DFT results

Al5PAs4 (R3m), on the lattice of Ga5PAs4 by DFT (PBEsol) -> hole mass (harmonic mean over directions) 0.265 m_e
Ti2IrNiSi2 (P2_1/m, monoclinic), -0.75% uniaxial strain along [001] by DFT (r2SCAN) (remark: doubtful: the average over energy may be far from the value at the Fermi level itself, and can even change the other way) -> density of states within about 0.4 eV of the Fermi level 0.617 states/eV per atom
InSbNi2O6 (R3, rhombohedral) by mBJ -> calculated smallest direct gap 2.133 eV
titanium orthosilicate (F-43m, cubic), on the lattice of ZrSiO4 by DFT (PBE) -> Poisson's ratio (Hill average) 0.280, longitudinal speed of sound in a polycrystal 7.964 km/s, transverse speed of sound in a polycrystal 4.402 km/s, elastic Debye temperature 507.2 K
w-boron nitride by vdW-DF-cx -> volume 6.0 Å³ per atom [measured: BN (F-43m): volume 5.91 Å³/atom (diffraction)]
silicon carbide (P-6m2, hexagonal), +1.2% biaxial strain in the (0001) plane by r2SCAN+rVV10 -> lowest optical phonon at the zone centre (negative if imaginary) 63.35 cm⁻¹
Be4TeO7 (F-43m, cubic) by hybrid DFT (HSE06) -> calculated smallest direct gap 2.905 eV
ordered Hf0.5Zr0.5SiO4 (I-4m2, tetragonal), +0.5% biaxial strain in the (110) plane by DFT (PBE) -> lattice constant a 6.646 Å, lattice constant c 6.048 Å, density 5.643 g/cm³, mean distance to the nearest neighbour 1.725 Å, shortest distance from Hf to its first shell of neighbours 2.134 Å, longest distance from Hf to its first shell of neighbours 2.278 Å
YAuCu4 (F-43m, cubic), +3% biaxial strain in the (001) plane by SevenNet-l3i5 (machine-learned potential) -> energy relative to the unstrained cell 11.09 meV/atom, mean in-plane stress, positive in tension 3.722 GPa
Si3Ge2Sn (Imm2), -0.8% uniaxial strain along [100] by DFT (PBEsol) -> longest distance from Si to its first shell of neighbours 2.552 Å, mean transverse strain 0.172 %
LuSi2NbO8 (I-4m2, tetragonal) by hybrid DFT (HSE06) -> calculated smallest direct gap 4.343 eV
Sn2GeS3 (P-3m1) by AM05 (remark: without LO-TO splitting) -> top optical phonon 239 cm⁻¹
copper indium sulfide (P6_3/mmc, hexagonal) by DFT (PBE) -> mean electron mass 0.20 electron masses [measured: CuInS2 (I-42d): electron mass 0.16 m_e]
Li3MoI6 (Fm-3m, cubic), at 15 GPa by DFT (PBEsol) -> calculated band gap 0.00 eV
Pb3ZrSn2O9 (Cm, monoclinic) by HSEsol -> calculated band gap 4.13 eV
VSnSe4 (P-3m1, trigonal), -2.4% biaxial strain in the (0001) plane by PBE+D3(BJ) (remark: doubtful: the average over energy may be far from the value at the Fermi level itself, and can even change the other way) -> density of states within about 0.2 eV of the Fermi level 0.375 states/eV per atom
ScAl2 (Fd-3m, cubic), on the lattice of ErAl2 by DFT (PBEsol) (remark: doubtful) -> density of states within about 0.2 eV of the Fermi level 0.638 states/eV per atom
Ti4MoAl3 (Cm, monoclinic), -2% biaxial strain in the (100) plane by DFT (r2SCAN) -> energy relative to the unstrained cell 9.616 meV/atom, mean in-plane stress, positive in tension -4.308 GPa
Ga4NP2As (Amm2, orthorhombic), at 8 GPa by DFT (PBE) -> volume 17.7 Å³ per atom
YAl5N6 (P3m1, trigonal), +1.5% biaxial strain in the (11-20) plane by DFT (LDA) -> mean electron mass 1.07 electron masses
ordered ZnS0.5Se0.5 (P3m1, trigonal), -2.4% biaxial strain in the (0001) plane by DFT (PBEsol) -> lattice constant a 3.792 Å, lattice constant c 19.39 Å, density 4.988 g/cm³, mean distance to the nearest neighbour 2.338 Å, shortest distance from Zn to its first shell of neighbours 2.305 Å, longest distance from Zn to its first shell of neighbours 2.438 Å
SnGe5Se6 (Pm, monoclinic), +1% biaxial strain in the (001) plane by DFT (PBEsol) -> volume 23.2 Å³ per atom
monoclinic ZrO2 (P21/c) by PET-MAD-S 1.6 (machine-learned potential) -> volume 11.8 Å³ per atom [measured: volume 11.72 Å³/atom (diffraction)]
Co2Pd (P-3m1), -1% biaxial strain in the (0001) plane by MEAM (force field) -> volume 12.3 Å³ per atom